Calculated properties

- Be3Te2Cl2 (space group No. 122): r²SCAN+rVV10 calculated E_gap 3.31 eV
- Tl2Tc3Se6 (space group No. 15): hybrid DFT (HSE06) calculated E_gap 1.35 eV
- Rb3TaS4 (space group I-43m): hybrid DFT (HSE06) calculated E_gap 3.56 eV
- phenakite (Be2SiO4): DD-r²SCANH calculated E_gap 10.12 eV; vs experimental value: band gap = 8.5 eV (single crystal, 300 K, estimate from VUV reflection and luminescence excitation spectra)